DFT results

Crystal & Space group & Method & Cell volume per atom [Å³ per atom] & expt. \\
\hline
γ-TeO2 & P212121 & r2SCAN & 15.8 & volume 15.23 Å³/atom (diffraction) \\
As4 Nb5 & I4/m & r2SCAN & 18.9 & - \\
Sc3Te & Cmcm & r2SCAN & 23.7 & - \\
ZnBeTe2 & I-42d & r2SCAN & 25.4 & - \\